DFT results

Q: What does r²SCAN+rVV10 give for thorium titanium iodide (ThTiI₆) (R3, rhombohedral)?
A: The calculated density is 5.35 g/cm^3, the formation energy ΔEcp relative to the most competing phases is 10 meV atom⁻¹ and the cohesive energy per atom is 3.71 eV/atom.

Task: estimate the r2SCAN result for TlAsO3 (R-3) (no spin).
Answer: calculated density 6.46 g/cm^3 and cohesive energy per atom 3.95 eV/atom

In the lab, ThOTe (P4/nmm) shows a density of 9.72 g/cm³ (PbFCl type, X-ray density, X-ray diffraction).
Q: What does PBE give for thorium oxytelluride (P4/nmm, tetragonal)?
A: The calculated density is 9.46 g/cm^3, the formation energy ΔEcp relative to the most competing phases is -77 meV atom⁻¹ and the cohesive energy per atom is 6.55 eV/atom.

Q: What does an optimally tuned hybrid (PBE-based, with a spin-orbit correction) give for barium zinc arsenide (Ba₂ZnAs₂) (Ibam, orthorhombic)?
A: The theoretical direct–fundamental bandgap difference (optimally tuned hybrid functional) is 0.10 eV.

Q: What does r2SCAN give for tungsten nickel boride (WNiB) (Cmcm, orthorhombic)?
A: The calculated density is 13.49 g/cm^3, the cohesive energy per atom is 6.55 eV/atom and the DOS(EF) is 0.487 per eV per atom.

As measured, Co2FeGe (Fm-3m) has a formation enthalpy of -46.39 kJ/mol (powder, 298 K, high-temperature direct synthesis calorimetry).
Task: estimate the r2SCAN result for Heusler Co₂FeGe.
Answer: ΔHf -0.20 eV/atom

Task: estimate the r2SCAN result for intermetallic SrCu₂Sn₂ (I4/mmm, tetragonal).
Answer: magnetic moment per atom 0.00 Bohr magnetons per atom

Task: estimate the r2SCAN result for ClF₄RbRu (Ima2, orthorhombic).
Answer: max. atomic moment 1.11 μ_B, net magnetization 0.00 T and energy change from FM to the most stable non-FM ordering -3 meV per magnetic atom